Computed values

Bi2SSeTe, ultrathin sheet; PBE+SOC; average electron effective mass 0.09 mₑ
PtPdSnSi (space group Pmc21), -1.5% biaxial strain in the (010) plane; PET-OMat-S (machine-learned potential); volume 17.8 Å³ per atom
MoCSi (space group I4mm); PET-OMAD-S (machine-learned potential); elastic stiffness constant C11 292.9 GPa; elastic stiffness constant C12 46.69 GPa; elastic stiffness constant C13 39.87 GPa; elastic stiffness constant C33 267.9 GPa; elastic stiffness constant C44 -16.64 GPa
Ni2In-type CaH2; PW91 (remark: doubtful: it includes the strain energy of another functional's geometry); relative energy E_rel (reference: Pnma structure) 57.10 meV atom⁻¹
YBaCuFeO5 (space group P4mm), [001] axis strained uniaxially by +3%; LDA; volume 12.2 Å³ per atom
CdHgSSe (space group Pmm2); Stillinger-Weber (force field); incompressibility 58 GPa
SnGeSb2Te5 (space group Cm), [001] axis strained uniaxially by -1%; r2SCAN; largest Te–ligand distance in the first coordination shell 3.456 angstrom; average transverse strain 0.095 %
ScNbO4 (space group Cmmm); PBE; calculated E_g^dir 2.228 eV; vs observed: ScNbO4 (monoclinic wolframite-type, P2/c): band gap = 4.8 eV (powder, UV-vis diffuse reflectance)
FeMo2 (space group P-3m1), P-3m1 site ordering, fraction of unlike pairs = 67%; PBE; total magnetic moment per atom 0.67 μ_B/atom
TaNb3N4 (space group Pmm2); PET-MAD-S 1.6 (machine-learned potential); arithmetic mean of the Voigt and Reuss shear moduli 178.7 GPa; Hill-averaged Young's modulus 429.2 GPa; ν_H 0.201; polycrystalline longitudinal elastic wave velocity v_l 6.899 km/s; speed of sound (shear waves, polycrystal) 4.221 km/s; Debye temperature derived from elastic moduli 630.2 K
TiTaGe2Si2 (space group F222); AM05; calculated energy band gap 0.00 eV
HfVO4 (space group I-4m2); SevenNet-l3i5 (machine-learned potential); min. optical phonon freq. at Γ (imag. as negative) -198.8 cm⁻¹
YSc4Al2N7 (space group I4mm), -2.4% biaxial strain in the (100) plane, other dimensions held; SevenNet-l3i5 (machine-learned potential); strain energy 19.64 meV atom⁻¹; mean in-plane normal stress in the tension-positive convention -12.29 GPa
YCrO3 (space group Pnma), spins ferromagnetic; HSE06; highest spin moment of any atom 2.873 μ_B; vs observed: YCrO3 (orthorhombic perovskite, Pnma): ordered moment = 3 μB (for Cr, neutron diffraction)
TaSbO5 (space group P1), P1 site ordering, fraction of unlike pairs = 67%; BLYP (remark: doubtful: it includes the strain energy of another functional's geometry); formation energy -2.10 eV/atom
La2ScAlO6 (space group I4/m), cell parameters taken from Lu2ScAlO6; PBE; average electron effective mass 0.61 mₑ
Zn3S2Se (space group P3m1), +2.4% biaxial strain in the (0001) plane; MACE-MPA-0 (machine-learned potential); volume 22.1 Å³ per atom
Ga3SbAs2 (space group P3m1); LDA; calculated energy band gap 0.00 eV
AlBNAs (space group P-6m2); PBE+D3 (remark: without LO-TO splitting); top zone-centre optical mode 945 cm⁻¹
Bi2AlRuO6 (space group R3); SevenNet-0 (machine-learned potential); formation energy -1.50 eV/atom
LiTiO2 (space group R-3m), cell parameters taken from LiAlO2; PBEsol; mean NN distance 2.004 angstrom; average distance from the Ti site to its 6 nearest neighbors 2.005 angstrom
ThAs2 (space group P4/nmm); PET-OMat-S (machine-learned potential); volume 24.3 Å³ per atom; vs observed: volume = 23.86 Å³/atom (diffraction)
MgCd2ZnSe4 (space group I-4), biaxially strained by +2.4% in the (001) plane, cell otherwise fixed; HSE06@PBE; calculated E_g^dir 1.736 eV
HfZr2Nb2C2N3 (space group Imm2), [100] axis strained uniaxially by +0.8%; PBEsol; a-axis lattice constant 3.218 angstrom; lattice constant b 4.501 angstrom; cell parameter along the c axis 15.92 angstrom; density 8.829 g cm⁻³; mean NN distance 2.229 angstrom; minimum first-shell distance around C 2.185 angstrom